First-principles data

Mg3V7Si5O20 in C2/m was studied in r²SCAN+U, where its formation energy from the elements equals -2.8 eV atom⁻¹.
LiGaSiSe4 in I222 was studied in HSEsol, where its magnetization M equals 0.0 Bohr magnetons per atom.
Within r2SCAN, IrBaP in No. 198 is found to have a crystallographic density Dx of 8.72 g/cc, an energy relative to competing phases of 19 meV per atom, an atomisation energy per atom of 5.26 eV atom⁻¹ and an electronic density of states at the Fermi level N(EF) of 0.28 per eV per atom.
Within r²SCAN+rVV10, SnBi2Te5 in No. 5 is found to have a calculated band gap Eg of 0.0 eV.
BaMn4As2Te2 in I4/mmm was studied in r²SCAN+rVV10, where its crystallographic density Dx equals 5.56 g/cc and its atomisation energy per atom equals 3.82 eV atom⁻¹.
ScAsF8 in No. 4 was studied in r²SCAN+rVV10, where its crystallographic density Dx equals 3.11 g/cc, its energy relative to competing phases equals -3 meV per atom and its atomisation energy per atom equals 4.50 eV atom⁻¹.
ScPd2Pb in Fm-3m was studied in r2SCAN, where its magnetization M equals 0.0 Bohr magnetons per atom.
BiP2O6F in No. 2 was studied in r²SCAN+rVV10, where its crystallographic density Dx equals 4.38 g/cc, its energy relative to competing phases equals 11 meV per atom and its atomisation energy per atom equals 5.02 eV atom⁻¹.
Within r2SCAN, La3Hf4N3 in P1 is found to have a crystallographic density Dx of 9.60 g/cc, an energy relative to competing phases of 46 meV per atom, an atomisation energy per atom of 6.30 eV atom⁻¹ and an electronic density of states at the Fermi level N(EF) of 0.45 per eV per atom.
Fe2CuO4 in No. 91 was studied in r²SCAN+U, where its crystallographic density Dx equals 5.37 g/cc and its energy relative to competing phases equals 32 meV per atom. In the lab, Fe2CuO4 (tetragonal spinel, I41/amd) shows a density of 5.38 g/cm³.
AuZnF3 in No. 29 was studied in r2SCAN, where its crystallographic density Dx equals 7.94 g/cc, its energy relative to competing phases equals 56 meV per atom and its atomisation energy per atom equals 3.33 eV atom⁻¹.
Ni3CoFe4 in No. 229 was studied in r2SCAN, where its crystallographic density Dx equals 8.30 g/cc, its energy relative to competing phases equals 113 meV per atom, its atomisation energy per atom equals 4.69 eV atom⁻¹ and its electronic density of states at the Fermi level N(EF) equals 1.22 per eV per atom.
Y3AlSb4 in P63/mmc was studied in r²SCAN+rVV10, where its formation energy from the elements equals -0.9 eV atom⁻¹.
Ta2O5 in No. 12 was studied in r2SCAN, where its magnetization M equals 0.0 Bohr magnetons per atom.
YSrCsAs2 in No. 36 (without spin polarization) was studied in r2SCAN, where its calculated minimum vertical gap between the valence and conduction bands equals 1.26 eV.
Mn2KF7 in No. 64 was studied in r²SCAN+U, where its calculated band gap Eg equals 2.0 eV.
HfTa3Sn4 in Fmmm was studied in r2SCAN, where its magnetization M equals 0.0 Bohr magnetons per atom.
Within r2SCAN, chalcopyrite AlAgTe2 is found to have a dE_g/dT near 300 K (fixed lattice, r2SCAN phonons) of -0.222 meV/K.
Be2C(11-20) in No. 186 was studied in r2SCAN, where its surface energy σ equals 2.0 J m⁻².
Within r2SCAN, Ga3IrTh5P3 in No. 156 is found to have a V/N of 24 Å3/atom.
Within PBEsol+DMFT at 600 K with U = 7 eV and a fixed double counting, paramagnetic, Fe2CoCu in Fm-3m (u: 7.0, double counting: fixed, bands: pbesol, kelvin: 600) is found to have a DMFT gap in the paramagnetic phase of 0.0 eV, a max. long-lived local moment mz (DMFT, PM phase) of 2.41 μB and a largest equal-time local moment ⟨m_z²⟩^(1/2) from dynamical mean-field theory (DMFT) of 2.67 μB.
Within r²SCAN+rVV10, Bi2S5 in No. 2 is found to have a V/N of 25 Å3/atom.
GaInGe2Te in No. 119 was studied in r²SCAN+rVV10, where its calculated minimum vertical gap between the valence and conduction bands equals 0.10 eV.
fergusonite YNbO4 in C2/c (gap: HSE06, wavelength: 589, thickness: 500) was studied in r²SCAN with independent particles and HSE06's gap, where absorption reaches 1 per μm (remark: by direct transitions alone, 0.15 eV above the indirect gap), where its optical absorption edge taken at α = 1 μm⁻¹ equals 5.39 eV.
Within r2SCAN, Mn2ZnAl in Fm-3m is found to have an energy lowering from the most stable collinear to a spiral spin structure of 0.0 meV per magnetic atom, a spin-spiral twist rate q of 0 ° per nm, a canting angle from collinear alignment of the spin spiral's closest spins that rotate relative to each other of 0.00 ° and a fractional lowering of the spin-twist energy by competing exchange of 60 %.
Fe7Ge(110) in No. 229 was studied in r²SCAN+rVV10, where its surface energy σ equals 2.5 J m⁻².
NbBiSb2Te6 in No. 1 was studied in r²SCAN+rVV10, where its formation energy from the elements equals -0.3 eV atom⁻¹.
Within r2SCAN, CuNb5B3 in No. 63 is found to have a formation energy from the elements of -0.5 eV atom⁻¹.
Within r²SCAN+U, CeMoO3 in Pnma (remark: not an altermagnet, but too close in energy to one to be ranked) is found to have a current spin polarization along the optimal direction of 0.00 %, a max. AM spin splitting of 0.00 eV and a mean altermagnetic band splitting of 0.000 eV.
eta-Sn4Au in No. 68 (without spin polarization) was studied in r2SCAN, where its V/N equals 26 Å3/atom. As measured, Sn4Au (Aea2) has a volume of 24.84 Å³/atom (diffraction).
Within r2SCAN, MgCs2Ge4(110) in No. 63 is found to have a valence band maximum below the vacuum level of 2.5 eV.
Within r²SCAN+rVV10, β-V2O5 in No. 11 is found to have a magnetization M of 0.0 Bohr magnetons per atom.